Computed values

| Compound | Space group | System | Method | Remark | Result | experiment |
|---|---|---|---|---|---|---|
| Ta2MoWSi2C6 | Cm | -1.2% biaxial strain in the (001) plane | r2SCAN | - | cell length a 17.56 angstrom; b lattice parameter 3.147 angstrom; cell parameter along the c axis 5.544 angstrom; ρ 8.725 g/cm³; average nearest-neighbour interatomic distance 1.969 angstrom; min. Mo–1NN distance 2.022 angstrom | - |
| monoclinic Ba2Mn2Rh2As3P | C2 | pressure: 4.5 GPa | r2SCAN | - | cell length a 5.648 angstrom; b lattice parameter 12.18 angstrom; cell parameter along the c axis 5.652 angstrom; ρ 7.229 g/cm³; average nearest-neighbour interatomic distance 2.501 angstrom | - |
| monoclinic Fe2Pd2Ni3 | C2/m | +1.6% equibiaxial strain in (001) | PBEsol | - | cell length a 8.325 angstrom; b lattice parameter 3.654 angstrom; cell parameter along the c axis 5.650 angstrom; ρ 9.758 g/cm³; average nearest-neighbour interatomic distance 2.503 angstrom; min. Fe–1NN distance 2.486 angstrom | - |
| Ag5Cu3 | I4mm | - | r2SCAN | - | cell length a 3.983 angstrom; cell parameter along the c axis 15.27 angstrom; ρ 10.01 g/cm³; average nearest-neighbour interatomic distance 2.668 angstrom | - |
| InSiTe3 | C2/m | - | r2SCAN+D3(BJ) | - | cell length a 7.066 angstrom; b lattice parameter 12.24 angstrom; cell parameter along the c axis 7.675 angstrom; ρ 5.518 g/cm³; average nearest-neighbour interatomic distance 2.567 angstrom; lattice parameter β (conventional cell) 107.6 deg | - |
| monoclinic C8H6N2S6 | P21/c | pressure: 2 GPa | HSE06+D3 | - | cell length a 3.828 angstrom; b lattice parameter 9.710 angstrom; cell parameter along the c axis 14.60 angstrom; ρ 1.983 g/cm³; average nearest-neighbour interatomic distance 1.345 angstrom; min. C–1NN distance 1.084 angstrom | C8H6N2S6 (P21/c): a = 4.046, b = 9.986, c = 14.858 Å (single crystal, 150 K, single-crystal X-ray diffraction, on the paper's own axes) |
| Cu2GeS3 | Cm | - | PBEsol | - | cell length a 6.509 angstrom; b lattice parameter 11.13 angstrom; cell parameter along the c axis 6.392 angstrom; ρ 4.510 g/cm³; average nearest-neighbour interatomic distance 2.238 angstrom; lattice parameter β (conventional cell) 109.8 deg | Cu2GeS3 (cubic, F-43m): density 4.45 g/cm³ (experimental, not X-ray) |
| ScTi4Tl5 | P4/mmm | - | PBEsol | - | cell length a 3.076 angstrom; cell parameter along the c axis 20.77 angstrom; ρ 10.63 g/cm³; average nearest-neighbour interatomic distance 2.993 angstrom | - |
| orthorhombic CoNi3Si4 | Pmc21 | -4.5% equibiaxial strain in (001) | r2SCAN | doubtful: two programs disagree under PBEsol | cell length a 6.197 angstrom; cell parameter along the c axis 5.366 angstrom; d_max from Ni to its first coordination shell 2.777 angstrom | - |
| monoclinic AsOF | Cc | pressure: 2 GPa | HSE06+D3 | - | cell length a 4.451 angstrom; b lattice parameter 9.194 angstrom; cell parameter along the c axis 4.495 angstrom; ρ 3.978 g/cm³; average nearest-neighbour interatomic distance 1.775 angstrom; min. F–1NN distance 1.787 angstrom | - |
| FeNi2Ga | Fm-3m | spins parallel | PBEsol | - | cell length a 5.670 angstrom; ρ 8.854 g/cm³; average nearest-neighbour interatomic distance 2.455 angstrom | FeNi2Ga (Heusler, cubic parent phase, Fm-3m): a = 5.74 Å (298 K) |
| wolframite-type InVO4 | P2/c | - | r2SCAN | - | cell length a 4.745 angstrom; b lattice parameter 5.635 angstrom; cell parameter along the c axis 4.953 angstrom; ρ 5.766 g/cm³; average nearest-neighbour interatomic distance 1.839 angstrom; lattice parameter β (conventional cell) 92.22 deg | InVO4 (phase not stated): density 4.61 g/cm³ (crystalline phase) |
| monoclinic Sr2V3O8 | C2/m | - | r2SCAN | - | cell length a 11.71 angstrom; b lattice parameter 6.286 angstrom; cell parameter along the c axis 4.939 angstrom; ρ 4.455 g/cm³; average nearest-neighbour interatomic distance 1.943 angstrom; lattice parameter β (conventional cell) 110.8 deg | - |
| monoclinic Ag4Au5Zn | P2/m | under uniaxial strain of +1% in the [100] direction | r2SCAN | - | cell length a 7.220 angstrom; b lattice parameter 2.887 angstrom; cell parameter along the c axis 8.422 angstrom; ρ 14.37 g/cm³; average nearest-neighbour interatomic distance 2.797 angstrom; min. Ag–1NN distance 2.858 angstrom | - |
| trigonal HfSnS2Te2 | P-3m1 | -1% equibiaxial strain in (0001) | r2SCAN+D3(BJ) | - | cell length a 3.760 angstrom; cell parameter along the c axis 12.73 angstrom; ρ 6.566 g/cm³; average nearest-neighbour interatomic distance 2.722 angstrom; min. Te–1NN distance 2.842 angstrom; d_max from Te to its first coordination shell 2.842 angstrom | - |
| monoclinic TiSnS2Se2 | C2/m | +1.6% equibiaxial strain in (100) | r2SCAN+rVV10 | - | cell length a 13.37 angstrom; b lattice parameter 3.645 angstrom; cell parameter along the c axis 6.476 angstrom; ρ 4.655 g/cm³; average nearest-neighbour interatomic distance 2.525 angstrom; min. Ti–1NN distance 2.474 angstrom | - |